Calculated properties

Calculations on Cu5GaSi2Se8 (P1) with r2SCANh yield a magnetic moment of 0.00 μB per atom.
With r²SCAN, we obtain for ZnMnN2 (P3m1) an average volume per atom of 9.9 A^3/atom.
Calculations on trigonal As2Ga3InO14Sr3 (P321) with GGA-PBEsol yield a magnetic moment of 0.00 μB per atom.
Calculations on hexagonal N2ScSnZr2 (P63/mmc) with r²SCAN yield a formation energy of -1.52 eV/atom.
With r²SCAN, we obtain for the (10-11) rhombohedral Cu2Zn15Zr2 surface (R-3m) a surface energy of 1.35 J m⁻².
With r²SCAN, we obtain for the (10-14) surface of β-MoB2 (R-3m) (slab: large) a r²SCAN adsorption energy of H2O of -0.65 eV, a r²SCAN adsorption energy of NH3 of -0.99 eV and a ΔEad(H2O) − ΔEad(NH3) from DFT with r²SCAN of 0.34 eV.
With r2SCAN+rVV10, we obtain for orthorhombic GeNi2Se (Pmma) a compression modulus of 131 GPa.
In the lab, Ca3N2 (α, anti-bixbyite, Ia-3) shows a band gap of 1.55 eV. With HSE, we obtain for Ca3N2 (R-3c) a theoretical bandgap of 1.72 eV.
With r2SCAN+rVV10, we obtain for tetragonal Al2CsNiSi (P4/nmm) an average volume per atom of 21.1 A^3/atom.
Calculations on KCu3WS4 (P2) with r²SCAN yield an average volume per atom of 22.6 A^3/atom.
With r²SCAN, we obtain for K6Li4Ba5Mg5H30 (P1) an average volume per atom of 13.9 A^3/atom.
With r²SCAN, we obtain for the (041) orthorhombic CuGa2Mg surface (Cmcm) a surface energy of 0.98 J m⁻².
With the study of adsorption in BEEF-vdW (on RPBE's structures), we obtain for the (110) L21 Co2GeTi surface (slab: large) a standard deviation of the hydrogen adsorption energy over the BEEF-vdW ensemble of 0.06 eV, a standard deviation of the nitrogen adsorption energy over the BEEF-vdW ensemble of 0.26 eV and a spread of the difference between the H* and N* binding energies across the BEEF-vdW ensemble of 0.24 eV.
Calculations on triclinic CuMgO10Se3Te (P1) with r2SCAN+rVV10 yield a compression modulus of 35 GPa.
With HSE, we obtain for hexagonal LiN2Re (P63/mmc) an average volume per atom of 9.0 A^3/atom.
With r²SCAN, we obtain for orthorhombic Co5Fe3 (Cmmm) a compression modulus of 199 GPa.
Calculations on orthorhombic AgCsHfSSe2 (Pnma) with r2SCAN+rVV10 yield a ρ_calc of 6.33 g/cm³, an energy above the convex hull of competing phases of 61 meV/atom and a cohesive energy per atom of 4.46 eV/atom.
Calculations on trigonal N27Na8Zr18 (P-3m1) with r²SCAN yield a compression modulus of 131 GPa.
Experimentally, ZnTe (phase not stated) has a band gap of 2.25 eV (direct, mainly room-temperature values). Calculations on ZnTe (P42/mnm) with HSE yield a theoretical bandgap of 2.41 eV.
Calculations on monoclinic B2Co9O50Si16Ti3 (Cm) with r2SCAN+U+rVV10 yield a formation energy of -2.57 eV/atom.
Calculations on the (150) surface of GeTa4Te4 (Ibam) with r2SCAN+rVV10 yield a surface energy of 0.16 J m⁻².
Calculations on the (01-12) rhombohedral LaO4Pa surface (R-3m) with HSE06, as a correction to r2SCAN yield an IP (HSE06) of 7.10 eV and an E_vac − EC (HSE06) of 2.14 eV.
Calculations on wurtzite BeTe (P63mc) with r2SCAN+rVV10 yield a vertical energy gap from the conduction band edge to the next band up of 1.67 eV, a closest approach in energy of the top valence band to the next lower band around the VBM of 0.00 eV, a mh* along the lightest direction of 0.52 m_0, a maximum eigenvalue of the hole effective-mass tensor of 0.84 m_0, a depth of the highest opposite-spin valence state below the valence band maximum of 0.00 eV and a separation ΔE between the top valence band and the next lower band at the hole band edge of 0.00 eV.
Calculations on the (041) orthorhombic BNbW2 surface (Cmcm) with r²SCAN yield a workfunction of 4.43 eV.
Calculations on triclinic HfLu7O48SbW11 (P1) with HSE yield a theoretical smallest direct gap of 5.58 eV and a theoretical Eg^SOC of 5.54 eV.
With a learned potential, on a structure that the potential relaxed and DFT didn't, we obtain for tetragonal S3SbTa12W8 (P4mm) a volume of the MLFF-optimized structure without DFT optimization of 17.22 A^3/atom, a MLIP formation energy (MLIP-relaxed structure, no DFT relaxation) of -0.312 eV/atom and a machine-learned force field energy above the hull of competing phases (MLFF-optimised geometry, not optimised by DFT) of 55 meV/atom.
Experiment gives Ba2NbO6Y (Fm-3m) a band gap of 3.8 eV (powder, diffuse reflectance). Calculations on cubic double perovskite Ba2NbO6Y with HSE yield a theoretical smallest direct gap of 4.50 eV.
With r²SCAN, we obtain for triclinic O7P2Th (P-1) a modulus of rigidity of 26 GPa and a Young's modulus of 60 GPa.
Calculations on La47MgNi15N (Cm) with r²SCAN yield a ρ_calc of 6.39 g/cm³, an energy above the convex hull of competing phases of 26 meV/atom, a cohesive energy per atom of 4.27 eV/atom and a DOS(EF) of 1.01 per eV per atom.
With r²SCAN, we obtain for orthorhombic Al4Be2Co (Cmcm) a ρ_calc of 3.45 g/cm³, an energy above the convex hull of competing phases of 96 meV/atom, a cohesive energy per atom of 3.97 eV/atom and a DOS(EF) of 0.18 per eV per atom.
With r²SCAN, we obtain for Al4Si4C7 (R-3m) a high-frequency dielectric constant ε∞ (r2SCAN) of 6.96.
Calculations on monoclinic Cu2GeSiZr2 (P21/m) with r²SCAN yield a formation energy of -0.68 eV/atom.